Computed values

formula  space group  system  observed  theory  computed bandgap [eV]
InMgPt  F-43m  -  -  HSE06  0.00
HfAuAl  Amm2  -  -  HSE06  0.00
Ga3InPSb3  R3m  -  -  HSE06  0.48
AlYI4  C2/m  at the lattice parameters of YGaI4  -  HSE06  1.10
Ga4Pt2Sc  R-3m  -  -  HSE12s  0.00
Rb4SeTe  R-3m  (11-20) in-plane biaxial strain of -3.6%, no out-of-plane cell relaxation  -  GW (G₀W₀@r2SCAN)  3.46
chalcopyrite magnesium silicon arsenide  -  +1.6% biaxial strain parallel to (100)  unstrained MgSiAs2 (I-42d): band gap = 1.83 eV  EV93  1.72
cadmium diarsenide (CdAs2)  I4122  -  band gap = 1.0 eV (298 K)  B1WC  0.99
ZnSrNaAs  Imm2  -  -  HSE06  0.67
beta-silver aluminium oxide  -  -  band gap = 2.95 eV (orthorhombic β)  HSE06  2.38
Ti5TaAl2C4  P-3m1  -  -  AM05  0.00
Ga4In3P6As  R3m  -  -  RS-DDH  1.34
zirconium orthogermanate (ZrGeO4)  Cmmm  -  -  HSE06  3.13
In2NaRbBr4  P2/m  at the lattice parameters of KNaIn2Br4  -  DD-PBE0  3.68
PtMo3S7Te  P3m1  -  -  r2SCAN+rVV10  0.00
Mg2AsH  R-3m  -  -  TASK  0.31